First-principles data

Calculations on the (210) surface of TaNb (P4_2/mmc) with r2SCAN yield a WF of 4.0 eV.
With r2SCAN, we obtain for Zr10N12Te3 (P-3m1) a magnetization M of 0.0 μB per atom.
With a learned potential, on slabs that it relaxed and DFT didn't, we obtain for Fe5Ga2Sb2 (P42/m) a ⟨γ⟩_Wulff (MLIP-relaxed slabs, not DFT-relaxed) of 0.94 J/m^2, an area fraction of the dominant facet family in the Wulff shape (MLIP-relaxed slabs, no DFT relaxation) of 35 %, an equilibrium crystal shape (ECS) flatness (slabs relaxed by ML potential, not DFT) of 1, an equilibrium crystal shape (ECS) elongation from MLFF-relaxed slabs without DFT relaxation of 1.31 and a sphericity of the equilibrium crystal shape from slabs relaxed with a machine-learning potential rather than DFT of 0.93.
With r2SCAN, we obtain for Zr10Ga4Sn3N (P31m) (no spin) an E_f of -0.7 eV atom⁻¹.
Calculations on SiOS (Pnma) with an optimally tuned hybrid (PBE-based) yield a calculated energy difference ΔEg between the smallest direct and fundamental band gaps using the optimally tuned (OT) hybrid of 0.60 eV, a tuned amount of Fock exchange in the short range of 40.0 % and a spread of the Wannier function used for tuning of 1.70 Å².
Calculations on SrBeSi (P63/mmc) with r2SCAN yield a D_calc of 3.19 g/cm³, a formation energy ΔEcp relative to the most competing phases of 43 meV/atom, a cohesive energy Ec of 3.75 eV atom⁻¹ and a DOS(EF) of 0.22 per eV per atom.
Calculations on Cs2Ru8Ir4Al7Ge3Si2 (I4/mmm) with r2SCAN yield a D_calc of 7.99 g/cm³, a formation energy ΔEcp relative to the most competing phases of 84 meV/atom, a cohesive energy Ec of 5.49 eV atom⁻¹ and a DOS(EF) of 0.52 per eV per atom.
With r2SCAN+rVV10, we obtain for the (100) surface of AuI (Cmcm) an E_surf of 0.2 J/m^2.
Calculations on LiMg2InO4 (P4/mmm) with r2SCAN+rVV10 yield a D_calc of 4.94 g/cm³ and a cohesive energy Ec of 4.85 eV atom⁻¹.
Calculations on CaPbLaOF5 (P3m1) (ion: Mn2+) with a hybrid's calculation of manganese's light (HSE06 ΔSCF on r2SCAN+U's structure, scaled to measurement) yield a Mn²⁺ emission energy of 2.42 eV.
With r2SCAN+rVV10, we obtain for K6In2NHS5 (P1) a shear modulus of 10 GPa and a Young's modulus of 25 GPa.
With DD-r2SCANH, we obtain for Nd3BeAlSe3S4 (P6_3mc) (remark: 4f levels left out) a lowest direct band-to-band transition energy minus band gap in DD-r2SCANH of 0.18 eV.
Calculations on Ba4Sr4Y4Al3SiO17N2F (Pm) with r2SCAN yield an E_f of -3.2 eV atom⁻¹.
With r2SCAN, we obtain for Li3PaS4 (P2/c) a calculated bandgap of 2.0 eV.
Calculations on Li4Sr2CaGe2N6 (Cm) (site: Sr) with PBEsol ΔSCF, scaled to measurement yield an estimated position of the lowest-energy 4f–5d absorption of trivalent cerium of 2.33 eV.
With r2SCAN, we obtain for MoReIr2 (Cmcm) a transport spin polarization (negative if minority spins dominate) of 0.00 %, a minimum plasma frequency over all directions of 5.10 eV, a largest principal plasma frequency of 6.69 eV, a bulk resistivity times mean free path, ρ0λ of 10.3 10⁻¹⁶ Ω m², a best-axis resistivity scaling figure of merit ρ0 × λ of 7.7 10⁻¹⁶ Ω m² and a ρ × λ (worst-case axis) of 13.4 10⁻¹⁶ Ω m².
Calculations on SrCe2O4 (Cc) with r2SCAN yield an E_f of -3.4 eV atom⁻¹.
Calculations on the point defect P_S in Ag2S3 (Fdd2) with r2SCAN+rVV10, against HSE06's band edges yield a deepest defect level measured from the nearest band edge of 0.43 eV, a donor ionisation energy (EC − ED) of 1.55 eV and an acceptor transition level of the dopant relative to the valence-band maximum of 0.43 eV.
With r2SCAN+rVV10, we obtain for Bi3SeS3 (P2_1/m) a D_calc of 6.76 g/cm³, a formation energy ΔEcp relative to the most competing phases of 123 meV/atom, a cohesive energy Ec of 3.10 eV atom⁻¹ and a DOS(EF) of 0.27 per eV per atom.
With HSE06+D3, we obtain for Cs2CaGeTe2Se2 (Fmm2) a calculated bandgap of 2.0 eV.
With r2SCAN, we obtain for the (112) surface of LaWN2 (Pnma) (remark: on (112), next to La and W) a dissociative chemisorption energy of CH4 with fragments on neighbouring sites at the r²SCAN level of -1.22 eV.
Calculations on the (01-13) surface of NaY2S3 (P-3m1) with PBEsol yield an E_surf of 0.6 J/m^2.
With r2SCAN, we obtain for potassium thiogallate (KGaS2) (I-42d) a V/N of 25 A^3/atom.
Calculations on the (110) surface of weberite-type calcium pyroantimonate with r2SCAN (remark: may be polar) yield an E_surf of 1.6 J/m^2.